Computed values

compound; symmetry; system; theory; remark; formation energy [eV per atom]; expt.
ordered Ta0.5Nb0.5N; P3m1, #156; -; PET-MAD-S 1.6 (machine-learned potential); -; -0.93; -
HfMnRhFe; F-43m, #216; -; PET-OMat-S (machine-learned potential); -; -0.30; -
La2Pt; Pnma, #62; -; r²SCAN; -; -0.92; -
VCo2Ga; Fm-3m; -; DFT-LDA; -; -0.35; formation enthalpy -113 kJ/mol (at 298 K, by direct synthesis calorimetry)
MgCoIr2B; P4/mmm; -; BEEF-vdW; -; -0.22; -
La2NiSb; Pnma, #62; -; GGA-PBEsol; -; -0.81; -
Ti2NbB4; Immm; -; PET-MAD-S 1.6 (machine-learned potential); -; -0.95; -
ordered In0.4Ga0.6As0.8Sb0.2; I-4m2, #119; -; SCAN; doubtful: it includes the strain energy of another functional's geometry; -0.27; -
La3Pt2N3P2; I4/mmm, #139; -; vdW-DF2; doubtful: it includes the strain energy of another functional's geometry; -1.09; -
Sr3Nb2O8; R-3m, #166; -; DFT-LDA; doubtful: it includes the strain energy of another functional's geometry; -3.29; -
Nb3Mo2Ru; Cmmm, #65; -; HSE; doubtful: it includes the strain energy of another functional's geometry; -0.31; -
Sr4BaO5; I4/m; -; GGA-PBEsol; -; -2.78; -
AgNCO; Cm, #8; -; r²SCAN+D3(BJ); -; -0.27; -
ZrMo2Se4Te2; Cm, #8; -; BEEF-vdW; doubtful: it includes the strain energy of another functional's geometry; -0.61; -
ordered Ag4Al1.5Ga1.5; Pm, #6; Pm-ordered, unlike-pair fraction 29%; GGA-PBEsol; -; -0.05; -
La2Pd2Sn; P4/mbm, #127; -; MS-PBEl; doubtful: it includes the strain energy of another functional's geometry; -0.94; -
CsBH2F2; P-4m2; Pmm2 order with 0% unlike pairs; GGA-PBEsol; -; -1.73; -
In3Se3S; R-3m; -; SevenNet-0 (machine-learned potential); -; -0.51; -
Sc4Ru; I4/m, #87; -; r²SCAN; -; -0.31; -
In4NAsSb2; P3m1, #156; -; PET-OMat-S (machine-learned potential); -; 0.13; -
Mn5Tl2Al; I4/mmm, #139; -; vdW-DF-cx; "not the ground state; doubtful: it includes the strain energy of another functional's geometry"; 0.41; -
FeIr7; Fm-3m, #225; -; HSE; -; -0.12; -
ScV2B6; P6/mmm, #191; -; GGA-PBEsol; -; -0.86; -
Zn2SnMg2Se5; I4mm, #107; -; r²SCAN-L; doubtful: it includes the strain energy of another functional's geometry; -0.77; -
ordered In0.5Al0.5Te; R3m, #160; -; PET-OMAD-S (machine-learned potential); -; -0.30; -
SrPtBr6; R-3, #148; -; DFT-LDA; doubtful: it includes the strain energy of another functional's geometry; -1.22; -
AgCu2Sn4; R-3m; -; PET-OMat-S (machine-learned potential); -; 0.00; -
Ba3FeTa2O9; P-3m1, #164; -; GGA-PBEsol; -; -2.85; -
HfPSe; Immm, #71; -; GGA-PBEsol; -; -1.19; -
ScAl6BSb8; P3m1, #156; -; GGA-PBEsol; -; 0.01; -
Ga2Si4O11; P-1; -; MACE-MPA-0+D3(BJ) (machine-learned potential); -; -2.66; -
ZrAgGe; I4/mmm, #139; -; PET-OMat-S (machine-learned potential); -; -0.47; -